r2SCAN predicts that Sr₆AgPt in P3̄ has a ρ of 3.804 g/cc, an average nearest-neighbour interatomic distance of 3.064 angstrom, a lattice parameter a of 7.583 angstrom and a c of 21.79 angstrom.
PBEsol gives TbRu₂CP in Cmcm a ρ of 9.407 g/cc, an average nearest-neighbour interatomic distance of 2.115 angstrom, a lattice parameter a of 3.743 angstrom, a lattice constant b of 10.93 angstrom, a c of 6.972 angstrom and a mean distance d_avg of the 4 nearest atoms from the Tb site of 2.606 angstrom. When TbRu2CP (Cmcm) is measured, a = 3.776 Å (on the paper's own axes).
r2SCAN predicts that monoclinic copper(II) oxide has a ρ of 6.126 g/cc, an average nearest-neighbour interatomic distance of 1.936 angstrom, a lattice parameter a of 4.101 angstrom, a lattice constant b of 4.096 angstrom, a c of 5.134 angstrom and an angle β between the conventional lattice vectors a and c of 90.01 °. In experiments on it, the density is 6.43 g/cm³ (specific gravity) and a = 4.695, b = 3.418, c = 5.133 Å (monoclinic (tenorite), 300 K, powder X-ray diffraction, on the paper's own axes).
HSE06 gives BaAu₂HfTe₄ in I222 a ρ of 7.201 g/cc, an average nearest-neighbour interatomic distance of 2.762 angstrom, a lattice parameter a of 6.954 angstrom, a lattice constant b of 8.953 angstrom, a c of 9.038 angstrom and a mean distance d_avg of the 2 nearest atoms from the Te site of 2.681 angstrom.
PBEsol predicts that B₃AsSb₂ in Cm has a ρ of 5.883 g/cc, an average nearest-neighbour interatomic distance of 2.055 angstrom, a lattice parameter a of 6.655 angstrom, a lattice constant b of 3.744 angstrom, a c of 8.001 angstrom and an angle β between the conventional lattice vectors a and c of 96.52 °.
HSE06 gives AgAlZrSe4 in I-4 a ρ of 4.479 g/cc, an average nearest-neighbour interatomic distance of 2.454 angstrom, a lattice parameter a of 6.046 angstrom, a c of 10.99 angstrom and a mean distance d_avg of the 4 nearest atoms from the Zr site of 2.541 angstrom.
PBEsol predicts that Cd₃Hg₃S₂Te₄ in P3m1 has a ρ of 6.709 g/cc, an average nearest-neighbour interatomic distance of 2.676 angstrom, a lattice parameter a of 4.447 angstrom, a c of 21.88 angstrom and a mean first-shell distance at the Hg site of 2.720 angstrom.
HSE06+D3 gives C12H10Se2 in P21/c a ρ of 1.799 g/cc, an average nearest-neighbour interatomic distance of 1.211 angstrom, a lattice parameter a of 9.798 angstrom, a lattice constant b of 5.703 angstrom, a c of 12.89 angstrom and an angle β between the conventional lattice vectors a and c of 126.9 °.
r2SCAN gives BaBiN₃ in Pm3̄m a ρ of 7.686 g/cc, an average nearest-neighbour interatomic distance of 2.370 angstrom, a lattice parameter a of 4.378 angstrom and a mean distance d_avg of the 2 nearest atoms from the N site of 2.189 angstrom.
r2SCAN predicts that Hf5NbCo4 in P4/mmm has a ρ of 12.10 g/cc, an average nearest-neighbour interatomic distance of 2.769 angstrom, a lattice parameter a of 3.162 angstrom, a c of 16.76 angstrom and a mean distance d_avg of the 8 nearest atoms from the Nb site of 3.009 angstrom.
r2SCAN predicts that CuAgNi₂Al₂ in Amm2 has a ρ of 7.431 g/cc, an average nearest-neighbour interatomic distance of 2.475 angstrom, a lattice parameter a of 2.906 angstrom, a lattice constant b of 4.219 angstrom, a c of 12.49 angstrom and a mean distance d_avg of the 12 nearest atoms from the Ag site of 2.710 angstrom.
r2SCAN gives YCuSn₂S₄ in P2/m a ρ of 4.884 g/cc, an average nearest-neighbour interatomic distance of 2.740 angstrom, a lattice parameter a of 6.689 angstrom, a lattice constant b of 3.945 angstrom, a c of 7.071 angstrom and an angle β between the conventional lattice vectors a and c of 109.3 °.
HSE06 predicts that B2CSe in I-42d has a ρ of 4.812 g/cc, an average nearest-neighbour interatomic distance of 1.767 angstrom, a lattice parameter a of 4.299 angstrom, a c of 8.408 angstrom and a mean distance d_avg of the 4 nearest atoms from the Se site of 2.081 angstrom.
HSE06 predicts that Rb2HfCl4Br2 in C2/m has a ρ of 3.689 g/cc, an average nearest-neighbour interatomic distance of 2.742 angstrom, a lattice parameter a of 12.97 angstrom, a lattice constant b of 7.412 angstrom, a c of 7.437 angstrom and an angle β between the conventional lattice vectors a and c of 124.9 °.
r2SCAN gives CoIr₂Ge₄ in C2/m a ρ of 11.46 g/cc, an average nearest-neighbour interatomic distance of 2.431 angstrom, a lattice parameter a of 12.41 angstrom, a lattice constant b of 3.006 angstrom, a c of 6.292 angstrom and an angle β between the conventional lattice vectors a and c of 115.0 °.
r2SCAN predicts that Ta₄CoRh in F4̄3m (remark: not the ground state; doubtful) has a ρ of 14.40 g/cc, an average nearest-neighbour interatomic distance of 2.772 angstrom, a lattice parameter a of 7.421 angstrom and a mean distance d_avg of the 6 nearest atoms from the Ta site of 2.624 angstrom.
r2SCAN predicts that bixbyite-type iron(III) oxide has a ρ of 5.030 g/cc, an average nearest-neighbour interatomic distance of 2.001 angstrom, a lattice parameter a of 9.448 angstrom and a mean distance d_avg of the 6 nearest atoms from the Fe site of 2.037 angstrom. When Fe2O3 (Ia-3) is measured, a = 9.4 Å (β). When Fe2O3 (hexagonal, R-3c) is measured, the density is 5.25 g/cm³ (298 K).
r2SCAN gives titanium in Fm3̄m a ρ of 4.574 g/cc, an average nearest-neighbour interatomic distance of 2.907 angstrom, a lattice parameter a of 4.112 angstrom and a mean distance d_avg of the 12 nearest atoms from the Ti site of 2.907 angstrom. Measurements on Ti (fcc, Fm-3m) find a = 4.02 Å (film, nanostructure, nanocrystalline, initial growth stage, ion-beam sputtered). Measurements on Ti (α, hcp, P63/mmc) find a density of 4.506 g/cm³ (293 K).
r2SCAN predicts that Lu₅SbBi₄ in I4/m has a ρ of 10.31 g/cc, an average nearest-neighbour interatomic distance of 3.072 angstrom, a lattice parameter a of 9.773 angstrom, a c of 6.181 angstrom and a mean distance d_avg of the 6 nearest atoms from the Lu site of 3.091 angstrom.
r2SCAN predicts that BaCa₂CdSi₂O₈ in P3̄m1 has a ρ of 4.481 g/cc, an average nearest-neighbour interatomic distance of 1.829 angstrom, a lattice parameter a of 5.650 angstrom, a c of 6.891 angstrom and a mean distance d_avg of the 6 nearest atoms from the Cd site of 2.217 angstrom.
r2SCAN gives BaPt3Si in P4/nmm a ρ of 12.59 g/cc, an average nearest-neighbour interatomic distance of 2.527 angstrom, a lattice parameter a of 6.047 angstrom, a c of 5.415 angstrom and a mean first-shell distance at the Pt site of 2.416 angstrom.
r2SCAN gives Ni₂AuIn₂ in P3m1 a ρ of 10.72 g/cc, an average nearest-neighbour interatomic distance of 2.573 angstrom, a lattice parameter a of 4.303 angstrom, a c of 5.253 angstrom and a mean distance d_avg of the 11 nearest atoms from the Au site of 2.834 angstrom.
PBEsol gives ScAu6Zn in C2/m (C2/m order) a ρ of 15.82 g/cc, an average nearest-neighbour interatomic distance of 2.846 angstrom, a lattice parameter a of 11.57 angstrom, a lattice constant b of 8.136 angstrom, a c of 9.123 angstrom and an angle β between the conventional lattice vectors a and c of 108.6 °.
rev-vdW-DF2 gives MgGeO₂ in I4mm a ρ of 3.574 g/cc, an average nearest-neighbour interatomic distance of 2.004 angstrom, a lattice parameter a of 3.715 angstrom, a c of 8.679 angstrom and a mean distance d_avg of the 4 nearest atoms from the Ge site of 2.049 angstrom.
PBEsol gives RhCo₂Ir₉ in P4/mmm a ρ of 20.11 g/cc, an average nearest-neighbour interatomic distance of 2.650 angstrom, a lattice parameter a of 3.774 angstrom, a c of 11.31 angstrom and a mean distance d_avg of the 12 nearest atoms from the Ir site of 2.668 angstrom.
HSE06 gives Ag₂InSbSe₄ in Aem2 a ρ of 5.524 g/cc, an average nearest-neighbour interatomic distance of 2.605 angstrom, a lattice parameter a of 8.286 angstrom, a lattice constant b of 8.348 angstrom and a c of 13.35 angstrom.
r2SCAN+rVV10 predicts that HfMo2S8 in C2/m has a ρ of 4.218 g/cc, an average nearest-neighbour interatomic distance of 2.238 angstrom, a lattice parameter a of 10.84 angstrom, a lattice constant b of 7.406 angstrom, a c of 6.167 angstrom and an angle β between the conventional lattice vectors a and c of 94.60 °.
r2SCAN gives SrLi₂Pt in Cmcm a ρ of 5.435 g/cc, an average nearest-neighbour interatomic distance of 2.753 angstrom, a lattice parameter a of 4.226 angstrom, a lattice constant b of 10.78 angstrom, a c of 7.955 angstrom and a mean distance d_avg of the 6 nearest atoms from the Pt site of 2.652 angstrom.
PBEsol gives yttrium trifluoride in P6₃/mmc a ρ of 5.319 g/cc, an average nearest-neighbour interatomic distance of 2.257 angstrom, a lattice parameter a of 3.902 angstrom, a c of 6.909 angstrom and a mean distance d_avg of the 11 nearest atoms from the Y site of 2.416 angstrom. In the lab, YF3 (Pnma) shows a density of 5.069 g/cm³.
r2SCAN predicts that InSnCu₂ in P3̄m1 (P-3m1 order with 75% unlike pairs) has a ρ of 8.107 g/cc, an average nearest-neighbour interatomic distance of 2.596 angstrom, a lattice parameter a of 4.114 angstrom and a c of 20.16 angstrom.
r2SCAN gives Au2InSn4 in R-3m a ρ of 9.087 g/cc, an average nearest-neighbour interatomic distance of 2.878 angstrom, a lattice parameter a of 4.666 angstrom, a c of 28.60 angstrom and a mean distance d_avg of the 8 nearest atoms from the In site of 3.074 angstrom.
PBEsol predicts that PdSnBiSb in Pm has a ρ of 7.511 g/cc, an average nearest-neighbour interatomic distance of 2.666 angstrom, a lattice parameter a of 7.184 angstrom, a lattice constant b of 4.327 angstrom, a c of 7.908 angstrom and an angle β between the conventional lattice vectors a and c of 91.14 °.